{"compound": "TiPdGe", "space_group": "Pnma", "system": "+0.5% uniaxial strain along [001]", "method": "PBEsol", "V/N [Å^3/atom]": 15.2, "expt.": "unstrained TiPdGe (P-62m): volume = 15.52 Å³/atom (293 K, diffraction)"}
{"compound": "C8H18N2Te4", "space_group": "#12", "method": "r2SCAN+D3(BJ)", "orientationally averaged effective hole mass (harmonic average) [mₑ]": 1.101}
{"compound": "Al2SnSe", "space_group": "I-42d", "method": "LAK", "formation energy from the elements [eV/atom]": -0.23}
{"compound": "NaCuI6", "space_group": "P-1", "method": "r2SCAN", "bulk modulus B0 [GPa]": 7}
{"compound": "TaMoN", "space_group": "P4/nmm", "method": "PBEsol+DMFT", "largest long-lived d-shell local moment in the paramagnetic state [μB]": 0.000, "maximum short-time (τ = 0) d-shell moment [μB]": 1.710, "quasiparticle mass enhancement factor m*/mb": 1.052}
{"compound": "FeTi2Ga2", "space_group": "#127", "system": "-3% biaxial strain in the (001) plane", "method": "r2SCAN", "remark": "doubtful", "V/N [Å^3/atom]": 14.8}
{"compound": "LuZn2SbO6", "space_group": "R3", "method": "MACE-MPA-0 (machine-learned potential)", "V/N [Å^3/atom]": 12.1}
{"compound": "BaZnO2", "space_group": "P4/nmm", "method": "mTASK", "median optical excitation energy [eV]": 10.50}
{"compound": "MgAuP", "space_group": "#194", "method": "PBEsol", "V/N [Å^3/atom]": 17.9}
{"compound": "Ag2CdGeTe4", "space_group": "#121", "system": "-4.5% uniaxial strain along [100], other dimensions held", "method": "HSE06", "calculated direct band gap [eV]": 0.550}
{"compound": "C6H4N2O4", "space_group": "#14", "method": "HISS", "calculated E_gap [eV]": 3.56}
{"compound": "In2Al3N4P", "space_group": "#119", "method": "PET-OMAD-S (machine-learned potential)", "remark": "without LO-TO splitting", "highest optical phonon frequency at Γ [cm-1]": 681}
{"compound": "WV2S2Se4", "space_group": "P3m1", "system": "+1.5% shear strain between [11-20] and [1-100]", "method": "HSE06+D3(BJ)", "net magnetization [μ_B/atom]": 0.22}
{"compound": "Ge2Bi2Se5", "system": "freestanding sheet", "method": "PBEsol", "orientationally averaged effective hole mass (harmonic average) [mₑ]": 0.734}
{"compound": "MgV2O2F8", "space_group": "#12", "system": "+2% biaxial strain in the (001) plane, other dimensions held", "method": "CAM-B3LYP", "calculated direct band gap [eV]": 8.867}
{"compound": "dibarium trisilicate", "space_group": "#4", "method": "HSE06", "calculated E_gap [eV]": 6.28}